First-principles data

In$_9$Sn$_2$Bi [P4/mmm], neutral carbon interstitial, 24-atom cell, μ$_i$ = μ$_i$(pure element)
functional: DFT (LDA)
remark: doubtful: it includes the strain energy of another functional's geometry
defect formation enthalpy ΔH$_f$: 3.08 eV

ScHfPt$_4$Si$_2$ [Amm2], neutral hafnium antisite on the platinum site (site 2 of 2), 32-site supercell
functional: r²SCAN+SOC
electronic density of states near the Fermi level (within about 0.4 eV): 0.344 states/eV per atom

LiPrO2 [P21/c], (010) surface, 6.0 Å film
functional: DFT-PBEsol
magnetic moment per atom: 0.50 μ_B/atom

HfV$_3$Al$_2$C$_2$ [P3m1]
functional: HISS
electronic density of states near the Fermi level (within about 0.4 eV): 0.363 states/eV per atom

Y$_3$Ge$_2$(100) slab [P4/mbm], 11.3 Å thick film
functional: DFT-PBEsol
work function φ: 3.12 eV

Ruddlesden–Popper Sr$_3$Ti$_2$O$_7$
functional: DFT-HSE06
calculated largest energy gap near the Fermi level: 3.435 eV
calculated energy gap between occupied and unoccupied states: 3.435 eV
observed: band gap = 3.22 eV (powder, photoelectrochemical photocurrent spectrum)

CaGa4O7 [C2/c], Br substituting for O (site 3 of 4), 1 in 14
functional: DFT (LDA)
calculated largest energy gap near the Fermi level: 2.294 eV
calculated energy gap between occupied and unoccupied states: 0.000 eV

tetragonal Cl3 Rb1 Sr1 [P4/mbm, #127]
functional: DFT-HSE06
Hill-averaged shear modulus G$_H$: 9.84 GPa
Young's modulus E in the Hill approximation: 25.60 GPa
C11: 28.09 GPa
C12: 18.91 GPa
C13: 11.10 GPa
C33: 58.10 GPa

BaFeS$_2$O$_8$ [P-3]
functional: DFT-HSE06
calculated energy gap between occupied and unoccupied states: 3.917 eV
max. atomic spin moment m$_s$: 3.633 μB

Cs2SnBrI3 [Immm], Se substituting for I (6-fold site), 1 in 15
functional: DFT-r2SCAN
lattice parameter a: 5.801 Å
lattice parameter b: 5.982 Å
unit cell dimension c: 19.39 Å
mean distance between the dopant and its 2 nearest neighbours: 2.653 Å
relative change in mean atomic volume: -3.700 %

Mo$_3$Ru$_2$Ni [P-6m2], neutral vacant ruthenium site, 54-atom cell, μ$_i$ = μ$_i$(pure element)
functional: MS-B86bl
remark: doubtful: it includes the strain energy of another functional's geometry
defect formation enthalpy ΔH$_f$: 3.02 eV

TaMo2ReSe8 [Pmm2], neutral Mo vacancy (site 1 of 2), 24-atom cell
functional: PBEsol+DMFT
largest screened d-shell local moment in the paramagnetic phase: 0.261 μB
largest instantaneous d-shell moment m$_{inst}$: 1.773 μB

MnAuZn$_2$(100) slab [I-4m2], 8.0 Å thick film
functional: DFT-HSE06
remark: doubtful: it includes the strain energy of another functional's geometry
specific surface energy: 1.10 J/m²

Mg2Cd4S5Te [Cm]
functional: DFT-HSE06
density: 4.162 g cm⁻³
mean nearest-neighbour distance: 2.519 Å
lattice parameter a: 21.74 Å
lattice parameter b: 4.201 Å
unit cell dimension c: 7.285 Å
conventional unit-cell parameter β: 109.5 deg

SiS$_2$ (silicon(IV) sulfide) [Pna2$_1$], (100) facet, 11.7 Å thick film
functional: optB88-vdW
calculated minimum vertical band gap: 1.368 eV

Ba2LaRuO6 [Fm-3m]
functional: DFT-HSE06
remark: not the ground state
calculated electronic band gap: 2.21 eV